Simulation summary

## Ca2MgIr3 (P63/mmc)
r²SCAN results
remark: the magnetic order is undecided
magnetic moment: 0.08 μ_B/atom

## UAsTe (P4/nmm)
r²SCAN results
remark: the magnetic order is undecided
magnetic moment: 0.85 μ_B/atom
measured: UAsTe (I4/mmm): saturation moment per atom 0.43 μB (magnetization)

## LiLuSi2O6 (C2/c)
r²SCAN results
magnetic moment: 0.00 μ_B/atom

## BPH3F5 (P21/m)
r²SCAN+D4 results
magnetic moment: 0.00 μ_B/atom

## CaMgO2 (Fd-3m)
r²SCAN+U results
magnetic moment: 0.00 μ_B/atom

## Mn4AsCl5 (C2/m)
r²SCAN+U+rVV10 results
magnetic moment: 0.00 μ_B/atom

## K2LiYF6 (Fm-3m)
r²SCAN results
magnetic moment: 0.00 μ_B/atom

## TlTaB2O6 (Pna21)
r²SCAN results
magnetic moment: 0.00 μ_B/atom

## Ta2VRe3 (P63/mmc)
r²SCAN results
magnetic moment: 0.00 μ_B/atom

## Li2WO4 (P2/c)
HSE results
magnetic moment: 0.00 μ_B/atom

## PbHfF6 (P21/m)
r²SCAN results
magnetic moment: 0.00 μ_B/atom

## Cs3LuBr6 (R-3c)
GGA-PBE results
magnetic moment: 0.00 μ_B/atom

## LuCuTe2 (P63mc)
r²SCAN results
magnetic moment: 0.00 μ_B/atom

## RbAgHgTe2 (P3m1)
HSEsol results
magnetic moment: 0.00 μ_B/atom

## PmMg4Zn2 (Fmmm)
r²SCAN results
remark: 4f moments left out
magnetic moment: 0.00 μ_B/atom

## Ba2ZnN2 (I4/mmm)
r²SCAN+rVV10 results
magnetic moment: 0.00 μ_B/atom

## Y2Mn3Co14 (R-3m)
r²SCAN results
magnetic moment: 1.71 μ_B/atom

## Ta4ReNi4Os (P4mm)
GGA-PBE results
magnetic moment: 0.00 μ_B/atom

## Na3NbS4 (I-43m)
GGA-PBE results
magnetic moment: 0.00 μ_B/atom

## RbSr2Nb3O10 (P4/mmm)
HSE results
magnetic moment: 0.00 μ_B/atom

## Mg2Hf3Ta2O13 (C2/m)
GGA-PBE results
magnetic moment: 0.00 μ_B/atom

## NaSr3RuO6 (R-3c)
r²SCAN results
magnetic moment: 0.00 μ_B/atom

## MoReB (P4/mbm)
r²SCAN results
magnetic moment: 0.00 μ_B/atom

## RbSnBi (P63mc)
GGA-PBE results
magnetic moment: 0.00 μ_B/atom

## CsI (Amm2)
GGA-PBE results
magnetic moment: 0.00 μ_B/atom

## Mn3InB (Pm-3m)
r²SCAN results
magnetic moment: 2.00 μ_B/atom

## CaNi2Si (R-3m)
r²SCAN results
magnetic moment: 0.00 μ_B/atom

## NbNi8Te2 (P-3)
r²SCAN+rVV10 results
remark: the magnetic order is undecided
magnetic moment: 0.00 μ_B/atom

## LuOBr (P4/nmm)
HSEsol results
magnetic moment: 0.00 μ_B/atom

## NbTeCl (Pnma)
HSEsol results
magnetic moment: 0.00 μ_B/atom

## Rb2AgSe2 (I4/mmm)
r²SCAN+rVV10 results
magnetic moment: 0.00 μ_B/atom

## Sc3Cu2AuSi3 (P-62m)
r²SCAN results
magnetic moment: 0.00 μ_B/atom